Calculated properties

C6 Nb5 Ta1 (R32) by DFT (PBEsol) => DOS within ~0.4 eV of EF 0.425 states/eV per atom
Bi3 La4 Te1 (P2/c), +1% (100) biaxial strain by DFT (PBEsol) => DOS within ~0.4 eV of EF 0.369 states/eV per atom, elastic strain energy 1.542 meV atom⁻¹, average of the two in-plane principal stresses (tension taken as positive) 0.704 GPa
YCo3 (R-3m) by DFT-LDA => DOS within ~0.4 eV of EF 1.460 states/eV per atom, spin polarisation in the vicinity of the Fermi level -48.00 %, highest spin moment of any atom 1.344 Bohr magnetons [measured: ordered moment 0.4 μB (single crystal, for Co, polarised neutron diffraction)]
Bi2 Ge2 Se7 (C2/m) by DFT (PBEsol) => DOS within ~0.4 eV of EF 0.351 states/eV per atom
WPt3Se8 (C2/m) by optB88-vdW => DOS within ~0.4 eV of EF 0.380 states/eV per atom
Se6 Te4 Zr5 (P-3m1), +1% (0001) biaxial strain by r2SCAN+rVV10 => DOS within ~0.4 eV of EF 0.238 states/eV per atom, elastic strain energy 1.561 meV atom⁻¹, average of the two in-plane principal stresses (tension taken as positive) 0.975 GPa
pyrochlore Lu2V2O7 (Fd-3m), no spin by r2SCAN meta-GGA => DOS within ~0.4 eV of EF 0.879 states/eV per atom, ΔE with respect to the FM-initialized state 485.2 meV per V atom
Mg4 O9 Ta2 (P3) by DFT-LDA => DOS within ~0.4 eV of EF 0.382 states/eV per atom